Calculated properties

Compound; Symmetry; Case; Method; Remark; Result; expt.
Ca2Ga2O5; Ima2; -; r²SCAN+rVV10; -; "computed maximum bandgap in the neighbourhood of the Fermi energy 2.998 eV; computed energy gap between occupied and unoccupied states 2.998 eV"; -
TiS2; I41/amd; -; HISS; -; "computed maximum bandgap in the neighbourhood of the Fermi energy 0.308 eV; computed energy gap between occupied and unoccupied states 0.308 eV"; TiS2 (P-3m1): band gap = 0.3 eV (give or take 0.1, an indirect gap, at an unstated temperature, by angle-resolved photoemission, on a nearly stoichiometric sample)
beta-bismuth tantalate; -; substitutional Cd on the Bi site (Cd_Bi) (site 1 of 2), 1 in 4; HSE; -; "computed maximum bandgap in the neighbourhood of the Fermi energy 3.017 eV; computed energy gap between occupied and unoccupied states 0.770 eV; total magnetic moment per cell 1 μ_B; maximum spin magnetic moment on a single atom 0.227 μ_B"; undoped BiTaO4 (P-1): band gap = 2.77 eV (powder, UV-visible diffuse reflectance)
Ba2TeS4; P21/m; substitutional Se on the S site (Se_S) (site 1 of 3), 1 in 16; HSE; -; "computed maximum bandgap in the neighbourhood of the Fermi energy 2.151 eV; computed energy gap between occupied and unoccupied states 2.151 eV"; -
monoclinic AlNbO4; C2/m; -; HISS; -; "computed maximum bandgap in the neighbourhood of the Fermi energy 6.020 eV; computed energy gap between occupied and unoccupied states 6.020 eV"; -
HfTiSnS6; R3; -; DD-PBE0; -; "computed maximum bandgap in the neighbourhood of the Fermi energy 0.965 eV; computed energy gap between occupied and unoccupied states 0.965 eV"; -
Ba2LaRuO6; P-1; -; PBEsol0; not the ground state; "computed maximum bandgap in the neighbourhood of the Fermi energy 2.857 eV; computed energy gap between occupied and unoccupied states 2.857 eV; maximum spin magnetic moment on a single atom 1.890 μ_B"; ordered moment = 1.96 μB (powder, for Ru, neutron diffraction)
Na3VO3S; R3c; substitutional Si on the vanadium site (Si_V), 1 in 4; HSE; -; "computed maximum bandgap in the neighbourhood of the Fermi energy 3.506 eV; computed energy gap between occupied and unoccupied states 0.760 eV; total magnetic moment per cell 1 μ_B; maximum spin magnetic moment on a single atom 0.386 μ_B"; -
Ba3CaTe4; P2/c; -; HSE; -; "computed maximum bandgap in the neighbourhood of the Fermi energy 2.300 eV; computed energy gap between occupied and unoccupied states 2.300 eV"; -
NaTi2Cl6; P-31m; -; PBEsol+U; -; "computed maximum bandgap in the neighbourhood of the Fermi energy 1.061 eV; computed energy gap between occupied and unoccupied states 0.000 eV"; -
CsCl-type CsAu; Pm-3m; -; HSE; -; "computed maximum bandgap in the neighbourhood of the Fermi energy 1.160 eV; computed energy gap between occupied and unoccupied states 1.160 eV"; band gap = 2.5 eV
Ga2AlPSb2; P1; -; HISS+SOC; -; "computed maximum bandgap in the neighbourhood of the Fermi energy 0.973 eV; computed energy gap between occupied and unoccupied states 0.973 eV"; -
Ba2BiSbO6; C2/m; -; LDA; -; "computed maximum bandgap in the neighbourhood of the Fermi energy 1.785 eV; computed energy gap between occupied and unoccupied states 1.785 eV"; -
TiSn3S2Se6; P3m1; substitutional Zr on the Ti site (Zr_Ti), 1 in 4; r²SCANh; -; "computed maximum bandgap in the neighbourhood of the Fermi energy 0.829 eV; computed energy gap between occupied and unoccupied states 0.829 eV"; -
bismuth dioxide; P-1; substitutional Pd on the Bi site (Pd_Bi) (6-fold site), 1 in 12; HSE; -; "computed maximum bandgap in the neighbourhood of the Fermi energy 1.446 eV; computed energy gap between occupied and unoccupied states 0.251 eV; total magnetic moment per cell 1 μ_B; maximum spin magnetic moment on a single atom 0.181 μ_B"; undoped BiO2 (monoclinic, C2/c): optical gap = 2.0 eV (powder, UV-Vis diffuse reflectance)
NaICl2; R-3m; -; GW (G0W0@HSE06); -; "computed maximum bandgap in the neighbourhood of the Fermi energy 4.543 eV; computed energy gap between occupied and unoccupied states 4.543 eV"; -
Sb4S3SeTe2; R3m; -; r²SCAN+D3(BJ); -; "computed maximum bandgap in the neighbourhood of the Fermi energy 0.236 eV; computed energy gap between occupied and unoccupied states 0.236 eV"; -
RbTbZnTe3; Cmcm; -; B1WC; not the ground state; "computed maximum bandgap in the neighbourhood of the Fermi energy 1.952 eV; computed energy gap between occupied and unoccupied states 1.952 eV; maximum spin magnetic moment on a single atom 5.880 μ_B"; -
In2Ga2S3Te; P3m1; -; HSE06+D3(BJ); -; "computed maximum bandgap in the neighbourhood of the Fermi energy 1.162 eV; computed energy gap between occupied and unoccupied states 1.162 eV"; -
keatite (silica); -; substitutional F on the O site (F_O) (site 1 of 3), 1 in 24; GGA-PBEsol; -; "computed maximum bandgap in the neighbourhood of the Fermi energy 2.786 eV; computed energy gap between occupied and unoccupied states 1.477 eV"; undoped SiO2 (quartz, P3121): band gap = 9.0 eV (approximate)
Mg2AsN3; Cmc21; -; r²SCAN+rVV10; -; "computed maximum bandgap in the neighbourhood of the Fermi energy 3.275 eV; computed energy gap between occupied and unoccupied states 3.275 eV"; -
magnesium orthosilicate; Fd-3m; -; DD-RSH-CAM; -; "computed maximum bandgap in the neighbourhood of the Fermi energy 9.317 eV; computed energy gap between occupied and unoccupied states 9.317 eV"; Mg2SiO4 (forsterite, Pnma): band gap = 8.8 eV
Zn3Al2O6; R3m; neutral Al self-interstitial (Al_i), 44-atom cell; DD-RSH-CAM; -; "computed maximum bandgap in the neighbourhood of the Fermi energy 2.783 eV; computed energy gap between occupied and unoccupied states 1.944 eV; total magnetic moment per cell 1 μ_B; maximum spin magnetic moment on a single atom 0.089 μ_B"; -
Zn2PN3; Cmc21; substitutional Co on the P site (Co_P), 1 in 6; GW (G0W0@HSE06); -; "computed maximum bandgap in the neighbourhood of the Fermi energy 2.701 eV; computed energy gap between occupied and unoccupied states 2.701 eV"; undoped Zn2PN3 (Cmc21): band gap = 4.2 eV (powder, N K-edge X-ray emission and absorption spectroscopy)